Q: What does DFT (LDA) give for O6ReW (space group No. 123) (remark: doubtful: it includes the strain energy of another functional's geometry)?
A: The formation enthalpy is -2.25 eV atom⁻¹.

Q: What does HSE06@PBE give for Al4O5 (space group No. 63) (at 7.5 GPa)?
A: The calculated energy gap is 1.61 eV.

Q: What does DFT-PBE give for Ca2O6SiTi (space group No. 123)?
A: The a is 5.268 Å, the lattice parameter c is 3.816 Å, the ρ_calc is 3.954 g/cm^3 and the average nearest-neighbour interatomic distance is 1.988 Å.

Task: estimate the PBE+D3(BJ) result for Zn2SO4 (space group P2/c) (-1.5% biaxial strain in the (001) plane).
Answer: maximum first-shell bond length around oxygen 1.507 Å and strain along the (001) plane normal 1.580 %

Task: estimate the PBEsol+D3(BJ) result for In3Cu5O4 (space group C2/m).
Answer: mean density of states in a window of roughly ±0.4 eV centred on E_F 0.247 states/eV per atom

Q: What does DFT-PBE give for ordered In0.75Al0.25P0.5As0.5 (space group No. 160) (+1.5% uniaxial strain along [1-100])?
A: The a is 4.255 Å, the lattice parameter c is 41.19 Å, the ρ_calc is 4.545 g/cm^3, the average nearest-neighbour interatomic distance is 2.548 Å, the smallest first-neighbour distance of indium is 2.574 Å and the maximum first-shell bond length around indium is 2.685 Å.

Q: What does LAK give for WHfSi2 (space group Pmc21)?
A: The mean density of states in a window of roughly ±0.2 eV centred on E_F is 0.556 states/eV per atom.

Q: What does DFT (LDA) give for InGa2Sb2Bi (space group P3m1) (remark: doubtful)?
A: The mean density of states in a window of roughly ±0.2 eV centred on E_F is 0.046 states/eV per atom.

Q: What does MACE-MPA-0 (machine-learned potential) give for a 2D sheet of GeO4Sn2Zn (remark: without LO-TO splitting)?
A: The maximum zone-center phonon frequency (no LO-TO splitting) is 513 cm^-1.

Q: What does optB88-vdW give for zincblende indium antimonide (+2% uniaxial strain along [001])?
A: The strain energy E_s is 1.554 meV per atom and the axial stress under uniaxial loading (tensile positive) is 0.693 GPa.

Task: estimate the GFN1-xTB (tight binding) result for SnSi5Ge6 (space group Pmm2) (-0.75% uniaxial strain along [010]).
Answer: volume per atom 23.7 Å^3/atom

Q: What does DFT (LDA) give for MoPdTe4 (space group No. 10)?
A: The mean density of states in a window of roughly ±0.2 eV centred on E_F is 0.747 states/eV per atom.

Task: estimate the PET-OMAD-S (machine-learned potential) result for C3Ga4 (space group No. 166).
Answer: formation enthalpy 0.51 eV atom⁻¹

Task: estimate the PBE+D3(BJ) result for W2Se3Te (space group Pmc21).
Answer: hole effective mass (harmonic mean over directions) 0.969 m_e and ΔE vs. Pmn21 order -1.025 meV per atom

Task: estimate the DFT (LDA) result for H3KMn (space group No. 221) (spins ferromagnetic).
Answer: maximum site-projected spin moment 3.439 Bohr magnetons

Q: What does DFT-PBE give for CoAl (space group Imma)?
A: The magnetic moment is 0.03 μ_B/atom.

Task: estimate the DFT-PBE result for Cl2OSr2 (space group No. 65).
Answer: CBM effective mass 0.55 m_e

Task: estimate the DFT-PBE result for Ge3SiO8 (space group P2) (+0.5% biaxial strain in the (001) plane).
Answer: calculated energy gap 2.10 eV

Task: estimate the TPSS result for BaO9Ru3Sr2 (space group No. 65).
Answer: magnetic moment 0.40 μ_B/atom

Task: estimate the r2SCAN+rVV10 result for a 2D sheet of zirconium disulfide (ZrS2) (+1% uniaxial strain along a shortest lattice vector).
Answer: calculated energy gap 1.57 eV

Q: What does DFT-PBEsol give for cobalt(II) selenide (CoSe) (space group No. 194) (-1.2% uniaxial strain along [0001])?
A: The volume per atom is 13.9 Å^3/atom.
When unstrained CoSe (P63/mmc) is measured, the volume is 15.12 Å³/atom (diffraction).

Q: What does revTPSS give for ordered Ge0.75Si0.25 (space group No. 160) (+3.6% shear strain between [0001] and [11-20])?
A: The strain energy E_s is 4.189 meV per atom and the shearing stress (τ) is 1.667 GPa.

Task: estimate the DFT-PBEsol result for NbSiC2 (space group P63mc).
Answer: total DOS at the Fermi energy 0.412 states/eV per atom

Task: estimate the MS2 result for Al5C3N (space group No. 194) (-2% uniaxial strain along [0001]).
Answer: calculated minimum vertical band gap 2.310 eV